Simulation summary

ordered AgIn0.5Ga0.5Te2 (I-42m, #121)
functional: WC
formation energy: -0.21 eV per atom

Mg2PbSiSb4 (I-4, #82)
functional: HSE06
formation energy: -0.11 eV per atom

In5GaP6 (P-4m2, #115)
functional: AM05
remark: doubtful: it includes the strain energy of another functional's geometry
formation energy: -0.23 eV per atom

LaAu2ZnAl2 (P-3m1, #164)
functional: r2SCAN
formation energy: -0.61 eV per atom

AgAuGa2Se4 (I-4, #82)
functional: PET-OMat-S (machine-learned potential)
formation energy: -0.39 eV per atom

ScZrRuCu (F-43m)
functional: PBEsol
formation energy: -0.40 eV per atom

ZnPb2Se3 (P-3m1, #164)
functional: HSE06
formation energy: -0.54 eV per atom

Cs3NaSe (Pm-3m, #221)
functional: SOGGA
formation energy: -0.53 eV per atom

HfTiIr2Au2Ga2 (P-4m2)
functional: r2SCAN
formation energy: -0.51 eV per atom

MgNb2O6 (C2/m, #12)
functional: RPA@r²SCAN
remark: doubtful: it includes the strain energy of another functional's geometry
formation energy: -2.83 eV per atom
lab value: MgNb2O6 (Pbcn): formation enthalpy -2576 kJ/mol (powder, DSC heat of reaction of MgO with Nb2O5)

MnGa2Se4 (I-42m, #121)
functional: r2SCAN
formation energy: -0.78 eV per atom

InYO2 (P6_3/mmc, #194)
functional: r2SCAN
formation energy: -1.83 eV per atom

VZn3 (P6_3/mmc, #194)
functional: HSE06
remark: doubtful: it includes the strain energy of another functional's geometry
formation energy: -0.03 eV per atom

RbMgAuTe2 (Cmme, #67)
functional: rSCAN
remark: doubtful: it includes the strain energy of another functional's geometry
formation energy: -0.87 eV per atom

half-Heusler NbRuSb (F-43m)
functional: HSE06
formation energy: -0.67 eV per atom

ScRh2Ag (P4/mmm)
functional: r²SCAN+rVV10
formation energy: -0.46 eV per atom